compound & space group & case & theory & result & experiment \\
\hline
triclinic Hg$_2$SiSe$_2$S$_2$ & P1 & - & r2SCAN & average distance from Se to the nearest atom 2.298 Å & - \\
CdI2-type NiO$_2$ & - & +1.5% uniaxial strain parallel to [1$\bar{1}$00] & r2SCAN+D3(BJ) & lowest zone-center optical phonon frequency (negative if imaginary) 522.5 1/cm; mean phonon thermal conductivity κ$_{ph}$ at a temperature of 300 K 235.4 W/m-K; lattice thermal conductivity perpendicular to the c axis at 300 K 351.0 W/m-K; κ$_L$ along the c axis at 300 K 4.132 W/m-K; average κ$_L$ at 300 K (isotopically pure) 283.5 W/m-K & - \\
tetragonal ordered In$_{0.8}$Ga$_{0.2}$P & I$\bar{4}$ & -4.5% [100] uniaxial strain, lateral dimensions fixed & N12-SX & calculated energy gap 1.9 eV & unstrained In0.8Ga0.2P (alloy, F-43m): band gap 1.54 eV (single crystal, 300 K, direct, absorption) \\
pyrite-type SiO$_2$ & - & - & r2SCAN+D4 & volume 7 Å³ per atom & SiO2 (P3221): volume 13.03 Å³/atom (diffraction) \\
triclinic InGaTeS$_5$ & P1 & - & PET-MAD-S 1.6 (machine-learned potential) & volume 28 Å³ per atom & - \\
rhombohedral Ti-W compound Ti$_2$W$_3$ & R$\bar{3}$m & +1% isotropic strain within the (0001) plane & HSE06 & calculated energy gap 0.0 eV & - \\
Ba2Zn4Al2SiGe & Amm2 & - & HISS & density of states N(E) averaged over approximately E$_F$ ± 0.4 eV 0.239 states/eV per atom; ω$_{max}$(Γ) of the simulation cell 342.4 1/cm & - \\
trigonal cadmium zinc selenide CdZn$_2$Se$_3$ & P3m1 & at 4.5 gigapascals & PBEsol & lowest zone-center optical phonon frequency (negative if imaginary) 28.98 1/cm & - \\